At the PBE level, the point defect Sb_S (site 2 of 6) in Mg2Pb3SnS6 [P3m1, no. 156] (site fraction 1/18) shows a calculated gap between filled and empty levels of 0.000 eV.

According to r²SCAN+D3(BJ), a 2D form of Sn2S3Se [Cm, no. 8] (3-layer slab) (remark: doubtful) has a mean electron effective mass of 0.38 electron masses.

According to r2SCAN, Nb2WMo2 [R-3m, no. 166] has a density of states within about 0.2 eV of the Fermi level of 0.494 states/eV per atom.

At the PBEsol level, the point defect Fe_Mg in zinc blende MgSe (site fraction 1/27) shows a substitution energy of 3.0 eV.

At the LDA level, a film with its surfaces parallel to the (0001) planes of SiO2 (~7 Å thick) shows a calculated smallest direct gap of 3.426 eV.

At the LDA level, the (111) surface of C [Fd-3m] (18.6 Å film, hydrogen-capped) shows an ionization potential of 3.7 eV.

At the SevenNet-0 (machine-learned potential) level, the (1 1 0) TiGeSi surface [F222, no. 22] (8.4-Å-thick slab) shows a surface energy of 1.3 J/m².

According to PBE, GaVC2 [P6_3mc, no. 186] (remark: doubtful) has a formation energy of 0.4 eV per atom.

According to WC, the neutral point defect Cu_i in NaSb3F10 [P6_3, no. 173] (cell size N_atoms = 28) has a net spin moment of the cell of 1 μB and a largest spin moment on one atom of 0.066 μB.

At the PBE level, SrAl4 [I4/mmm, no. 139] shows a density of states within about 0.4 eV of the Fermi level of 0.288 states/eV per atom.

According to r2SCAN, the neutral point defect Ir_V in VIr3 [Pm-3m, no. 221] (V-rich case, periodic cell with 32 atoms) has a formation energy of 3.3 eV.

In experiments on MgZnO2 (alloy, P63mc), the band gap is 4.5 eV (film). At the HSE06@PBE level, the point defect Cd_Mg (site 2 of 3) in MgZnO2 [Cm, no. 8] (site fraction 1/6) shows a calculated widest gap near the Fermi level of 3.232 eV and a calculated gap between filled and empty levels of 3.232 eV.

According to MACE-MPA-0+D3(BJ) (machine-learned potential), Ga4TeSe3 [P3m1, no. 156] has a shear modulus (Hill average) of 19.43 GPa, a Young's modulus (Hill average) of 48.99 GPa, an elastic constant C11 of 77.25 GPa, an elastic constant C12 of 22.80 GPa, an elastic constant C13 of 16.12 GPa and an elastic constant C33 of 50.67 GPa.

At the PBEsol level, a 2D form of MoW3Te8 shows an ionization potential of 4.8 eV.

At the rigid-ion Morse (force field) level, BaSrZrSnO6 [Pmmm, no. 47] shows a shear modulus (Hill average) of 95.18 GPa, a Young's modulus (Hill average) of 239.8 GPa, a highest zone-centre vibration of the computed cell of 876.6 cm⁻¹, a Poisson's ratio (Hill average) of 0.260, a longitudinal speed of sound in a polycrystal of 6.867 km/s and a transverse speed of sound in a polycrystal of 3.911 km/s.

At the LDA level, Pb4SO3 [Pm] (remark: doubtful: it includes the strain energy of another functional's geometry) shows an energy of mixing from PbO and PbS in the Pbcm structure of 161.8 meV/atom.

According to r²SCAN+D3(BJ), Hf4S5ClSe2 [P3m1, no. 156] (two widely spaced dopants) has a lattice constant a of 7.270 Å, a lattice constant c of 12.02 Å and a shortest distance between the two Cl atoms of 5.892 Å.

According to r2SCAN, the (0 1 0) MnCoP surface [Pnma, no. 62] (3.4-Å-thick slab) has a density of states within about 0.2 eV of the Fermi level of 0.740 states/eV per atom, a spin polarisation near the Fermi level of -8.96 % and a largest spin moment on one atom of 3.562 μB.

At the MACE-MPA-0 (machine-learned potential) level, the (10-10) surface of Hf3Sb2S3 [P-62m] (6.3 Å film) shows a surface energy of 1.3 J/m².

At the r2SCAN level, the neutral point defect B_i in Na3BN2 [P2_1/c, no. 14] (cell size N_atoms = 24) shows a largest shift of a host atom of 1.182 Å.

At the PW91 level, the point defect Ga_Si in β-Si3N4 (site fraction 1/12) (remark: doubtful: it includes the strain energy of another functional's geometry) shows a substitution energy of 3.4 eV.

According to r²SCAN+SOC, the (11-20) TaNbC2 surface [R-3m, no. 166] (6.3-Å-thick slab) (remark: doubtful: it includes the strain energy of another functional's geometry) has a surface energy of 3.4 J/m².

According to HSE06@PBE, Hf4Se3S5 [Cm, no. 8] has a calculated band gap of 1.3 eV.

According to GFN1-xTB (tight binding), NbWS2Se2 [P3m1] has a density of states within about 0.4 eV of the Fermi level of 0.542 states/eV per atom.